Simulation summary

Q: What does PBE+D3 give for the neutral V_Na defect in NaSnP (P63mc, no. 186) (24-atom cell, chemical potentials of the pure elements) (remark: doubtful: it includes the strain energy of another functional's geometry)?
A: The defect formation enthalpy ΔH_f is 1.66 eV.

Task: estimate the PBEsol result for Al6P5N (P31m).
Answer: computed largest energy gap near the Fermi level 1.461 eV and computed gap between the highest occupied and lowest unoccupied levels 1.461 eV

Q: What does PBEsol give for MgCdZnO3 (P3m1, no. 156)?
A: The lattice parameter a is 3.345 Å and the unit cell dimension c is 16.37 Å.

Task: estimate the RPBE result for the (100) WVO4 surface (Cmmm, no. 65) (13.3 Å slab).
Answer: work function Φ 4.49 eV

Q: What does PBE give for the neutral Sb_P defect in Na4Mg4Sb3P (Cm, no. 8) (48-atom cell, chemical potentials of the pure elements) (remark: doubtful: it includes the strain energy of another functional's geometry)?
A: The defect formation enthalpy ΔH_f is 0.13 eV.

Q: What does LDA give for the (11-20) surface of MgPbSeTe (R3m) (6.4 Å film)?
A: The VBM depth below vacuum is 4.90 eV.

Q: What does PBEsol give for the Bi_Te defect in PtSTe (P3m1, no. 156) (1-in-9 replacement)?
A: The lattice parameter a is 3.833 Å, the unit cell dimension c is 4.796 Å, the mean dopant–neighbour distance over the 3 closest atoms is 2.737 Å and the volumetric strain based on volume per atom is 0.817 %.

Task: estimate the AM05 result for the As_Se defect in 2H-ZnSe (with 5.56% arsenic) (remark: doubtful).
Answer: net spin magnetic moment per cell 0.188 μ_B and largest on-site spin moment 0.056 μ_B

Q: What does LDA give for a 2D slab of tungstenite (WS2) (P63/mmc, no. 194) (1-layer-thick film)?
A: The computed electronic band gap is 2.00 eV.
When WS2 (monolayer, P63/mmc) is measured, the optical gap is 1.96 eV (monolayer, 300 K, photoluminescence).

Q: What does rev-vdW-DF2 give for a 2D slab of Si3H (P-3m1, no. 164) (1-layer-thick film)?
A: The geometric thickness (center to center of the outermost atoms) is 10.11 Å and the lattice parameter a is 3.848 Å.

Q: What does LDA give for a 2D slab of In2TeSe (Cm, no. 8) (1-layer-thick film) (remark: doubtful)?
A: The electron affinity (EA) is 4.32 eV.

Q: What does PET-MAD-S 1.6 (machine-learned potential) give for the (001) Zn2As3I surface (C2/c, no. 15) (11.6 Å slab)?
A: The surface energy is 0.80 J/m2.

Q: What does PBE give for the neutral Se_i defect in LiGaSe2 (R3m, no. 160) (28-atom cell, chemical potentials of the pure elements)?
A: The defect formation enthalpy ΔH_f is 1.12 eV.

Task: estimate the RPBE result for BeGeAs2 (R3m).
Answer: volume per atom 21.3 Å³ per atom

Q: What does PBE give for AlIn3As4 (P-43m, no. 215)?
A: The incompressibility is 46 GPa.

Q: What does PBEsol give for the (010) surface of PtNiGeSi (Pmn21) (10.8 Å film)?
A: The work function Φ is 4.77 eV.

Task: estimate the LDA result for the neutral V_Cu defect in NiAs-type SnCu (supercell size: 32 atoms).
Answer: average outward relaxation of the first-neighbor shell around the defect -0.067 Å and maximum host-atom displacement Δr_max 0.087 Å

Task: estimate the PBEsol result for the neutral Si_Hf defect in FeB-type HfSi (supercell size: 32 atoms).
Answer: density of states N(E) averaged over approximately E_F ± 0.4 eV 0.350 states/eV per atom

Q: What does PBE give for a 2D slab of MoSSe (P-3m1, no. 164) (3L) (remark: doubtful)?
A: The VBM depth below vacuum is 5.37 eV.

Task: estimate the rVV10 result for SnGe3O4 (I4mm, no. 107).
Answer: E_form -1.27 eV per atom

Q: What does MACE-MPA-0+D3(BJ) (machine-learned potential) give for a sheet of rhombohedral Bi2Se3 (R-3m) (3 layers)?
A: The cleavage energy is 0.37 J/m2.

Q: What does PBE+U give for Co substituting for Cu in AuCuO (Cmme) (1 in 8)?
A: The net spin magnetic moment per cell is 2.074 μ_B and the largest on-site spin moment is 2.209 μ_B.

Q: What does LDA give for N substituting for O (site 2 of 4) in CdZn2O3 (R3) (4.17% N) (remark: doubtful: the moment doesn't fit the electron count, so bands are partly filled on this k-mesh)?
A: The net spin magnetic moment per cell is 0.628 μ_B and the largest on-site spin moment is 0.082 μ_B.

Task: estimate the r²SCAN result for the (100) Sc2Ni2Sn surface (P4/mbm, no. 127) (10.7 Å slab).
Answer: density of states N(E) averaged over approximately E_F ± 0.2 eV 0.504 states/eV per atom

Task: estimate the PBE+D3(BJ) result for Sn2STe3 (P2/m, no. 10).
Answer: theoretical density 6.401 g/cm3, average distance from each atom to its closest neighbor 2.882 Å, lattice parameter a 7.120 Å, lattice constant b 4.111 Å, unit cell dimension c 11.56 Å and angle β between the conventional lattice vectors a and c 90.44 degrees

Q: What does HSE06@PBE give for the (010) surface of Ga3Al2P4As (Cm) (7.8 Å film)?
A: The VBM depth below vacuum is 5.89 eV.

Task: estimate the PBEsol result for the (010) ZrTiNbN3 surface (Imm2, no. 44) (4.4 Å slab).
Answer: average distance from each atom to its closest neighbor 2.137 Å, z_max − z_min of the slab's atomic positions 2.513 Å and shortest interatomic distance 2.128 Å

Q: What does PBEsol give for the (110) surface of zinc-blende AlAs (F-43m) (6.1 Å film) (remark: doubtful: it includes the strain energy of another functional's geometry)?
A: The surface energy is 0.87 J/m2.

Task: estimate the r²SCAN+rVV10 result for the Cl_S defect in Sn2SSe (Pmn21, no. 31) (1-in-8 replacement).
Answer: lattice parameter a 4.024 Å, lattice constant b 11.45 Å, unit cell dimension c 4.505 Å, mean dopant–neighbour distance over the 3 closest atoms 2.908 Å and volumetric strain based on volume per atom -0.151 %

Q: What does PBE+D3(BJ) give for a sheet of BaFI?
A: The computed electronic band gap is 4.32 eV.

Q: What does AM05 give for the neutral V_Li defect (site 1 of 2) in Li2TaNbO6 (R3, no. 146) (supercell size: 40 atoms)?
A: The net spin magnetic moment per cell is 0.999 μ_B and the largest on-site spin moment is 0.069 μ_B.

Task: estimate the revPBE+D3(BJ) result for a 2D slab of CdCl2 (R-3m, no. 166) (2L).
Answer: VBM depth below vacuum 7.92 eV